Simulation summary

HSE06 + spin-orbit coupling gives AuSb2S2 in P21/m an intrinsic thermopower along the third most conductive direction at 300 K of -2 uV/K, an intrinsic thermopower along the third most conductive direction at 600 K of -1 uV/K and an intrinsic thermopower along the third most conductive direction at 900 K of 1 uV/K.
DD-RSH-CAM gives a V_Sb center in tetragonal Ga4Sb3As in I-42m (Wyckoff 4d, x = 0, y = 0.5, z = 0.25) (remark: further charges may be stable) a (1+/1-) charge transition level above the VBM of 0.23 eV and a (1+/1-) charge transition level below the CBM of 0.71 eV.
r2SCAN + spin-orbit coupling predicts that orthorhombic La-Y-Co-Cu compound LaYCoCu in Amm2 has a lanthanum orbital moment m_orb for S ∥ c of -0.020 μ_B, an yttrium orbital moment m_orb for S ∥ c of 0.003 μ_B and an Y orbital moment for magnetization along the b axis of -0.006 μ_B.
Experiment gives As (R-3m) a C33 of 58.7 GPa (single crystal, ultrasonic pulse echo) and a C44 of 22.5 GPa (trigonal, single crystal, 298 K). DFT (r2SCAN) predicts that gray As in R-3m (remark: it relaxed far from the starting structure) has a C33 of 7.5 GPa and a C44 of 1.5 GPa.
DFT (r2SCAN) predicts that the 197Au Mössbauer spectrum of Ti4AgAu in P4/mmm has a nuclear quadrupole splitting of Au of -1.79 mm/s, a zz component of the Au electric-field-gradient tensor in its principal axis system of -16.8 ×10²¹ V/m² and an electric field gradient asymmetry η at the gold nucleus of 0.00.
r2SCAN+rVV10 predicts that rhombohedral RbUS2 (rubidium uranium sulfide) in R-3m has a V/N of 28.2 Å³ per atom.
DFT (r2SCAN) predicts that the 197Au Mössbauer spectrum of AgAu3 in P63/mmc has a nuclear quadrupole splitting of Au of -0.43 mm/s, a zz component of the Au electric-field-gradient tensor in its principal axis system of -3.96 ×10²¹ V/m² and an electric field gradient asymmetry η at the gold nucleus of 0.29.
DFT (r2SCAN) predicts that tetragonal Sr-Pd-Ga-Sn compound Sr2Pd4GaSn3 in P-4m2 has a shear modulus G of 16.2 GPa, an elastic modulus of 45.6 GPa and a universal elastic anisotropy index of 0.98.
r2SCAN + spin-orbit coupling gives tetragonal Cr-Fe-Pt compound CrFe2Pt in I4/mmm a magneto-crystalline anisotropy energy density K_MCA of 5.19 MJ/m³, an E_MCA of 0.57 meV per magnetic atom, a μ₀H_K of 24 T, a hardness parameter κ of 4.69 and a BH_max limit of 59 kJ/m³.
r2SCAN+rVV10 predicts that I41md NbP(001) on I-4 BPO4(100) has a shortest nearest-neighbour distance across the interface of 3.01 Å and an interface dipole potential of 0.09 eV.
DFT (r2SCAN) predicts that Pb2CuPuS5 in Cmc21 has an average Pb Bader charge of 1.13 e, an average Cu Bader charge of 0.61 e, an average Pu Bader charge of 1.92 e and an average S Bader charge of -0.96 e.
r2SCAN with HSE06 band edges predicts that a Nb_Te center in rhombohedral Ba4Nb2TeO12 in R3m (at the chemical potential limit most favorable to the defect) has a defect formation energy E^f for a mid-gap Fermi level of 0.05 eV.
HSE06 + spin-orbit coupling gives monoclinic BaPd2S4 (barium palladium sulfide) in P2_1/m a S (undoped, 900 K) of -485 uV/K.
hybrid DFT (HSE06) predicts that a W_i center in zinc-blende GeSi has a ZPL position for electron capture by a center of charge +1 of 0.73 eV, a relaxation energy for electron capture in charge state +1 of 0.09 eV, an average phonon energy for electron capture in charge state +1 of 31 meV, an emission peak energy for radiative electron capture in charge state +1 of 0.64 eV and an emission FWHM at 300 K for electron capture in charge state +1 of 0.17 eV.
r2SCAN+rVV10 with HSE06 band edges predicts that a Nb_Li center in rhombohedral lithium hexachloroniobate in R-3 (at the chemical potential limit most favorable to the defect) (remark: further charges may be stable; The perfect crystal gains by a distortion that a defect or a carrier set off in another calculation, so it is probably unstable at 0 K, and these numbers are for the undistorted form) has a formation energy in the +3 charge state with the Fermi level at the valence band maximum of -6.89 eV and a formation energy in the +2 charge state with the Fermi level at the valence band maximum of -4.32 eV.
DFT (r2SCAN) predicts that tetragonal MgPd2PtB (magnesium palladium platinum boride) in P4/mmm has a zz component of the Pd electric-field-gradient tensor in its principal axis system of 2.35 ×10²¹ V/m².
HSE06 + spin-orbit coupling gives tetragonal AgIn5Se4S4 in P-42m an intrinsic σ/τ at 600 K of 7.3e-05 ×10¹⁸ per Ω m s.
DFT (r2SCAN) gives Pt2TaGa in P4/mmm a zz component of the Pt electric-field-gradient tensor in its principal axis system of 2.24 ×10²¹ V/m², an electric field gradient asymmetry η at the platinum nucleus of 0.00, a zz component of the Ta electric-field-gradient tensor in its principal axis system of 3.34 ×10²¹ V/m², a Ta NQCC (absolute value) of 256 MHz and a Ta NQR frequency ν_NQR (highest line) of 54.9 MHz.
r2SCAN with HSE06 band edges predicts that a Mn_Ho center in monoclinic PrHo3S6 (praseodymium holmium sulfide) in P2_1/m (Wyckoff site 2e at 0.16, 0.25, 0.59, growth conditions giving the lowest defect formation energy) has a defect formation energy E^f for a mid-gap Fermi level of 0.57 eV.
DFT (r2SCAN) gives trigonal Fr3PbHg2F9 (francium lead mercury fluoride) in P-3m1 a zz component of the Pb electric-field-gradient tensor in its principal axis system of -0.29 ×10²¹ V/m², a zz component of the Hg electric-field-gradient tensor in its principal axis system of 0.45 ×10²¹ V/m², an electric field gradient asymmetry η at the mercury nucleus of 0.00, a Hg NQCC (absolute value) of 4.20 MHz and a Hg NQR frequency ν_NQR (highest line) of 2.10 MHz.
r2SCAN+rVV10 gives the 197Au Mössbauer spectrum of rhombohedral Ba-Ag-Au compound Ba8Ag3Au in R-3m a nuclear quadrupole splitting of Au of -0.07 mm/s.
DFT (r2SCAN) gives the 193Ir Mössbauer spectrum of orthorhombic Sc-Ni-Ir-Al compound Sc2NiIrAl4 in Amm2 a nuclear quadrupole splitting of Ir of 0.67 mm/s, a zz component of the Ir electric-field-gradient tensor in its principal axis system of 4.25 ×10²¹ V/m² and an electric field gradient asymmetry η at the iridium nucleus of 0.39.
DFT (r2SCAN) predicts that the 197Au Mössbauer spectrum of tetragonal La-Pt-Au compound La8Pt5Au in I-4 has a nuclear quadrupole splitting of Au of -1.39 mm/s, a zz component of the Au electric-field-gradient tensor in its principal axis system of -13.1 ×10²¹ V/m² and an electric field gradient asymmetry η at the gold nucleus of 0.00.
r2SCAN+rVV10 with HSE06 band edges predicts that tetragonal ZrO2 (101) on rhombohedral GeSb2Te4 (0001) (remark: this method missed its lab check) has a conduction band offset E_c(film) − E_c(substrate) of 2.13 eV.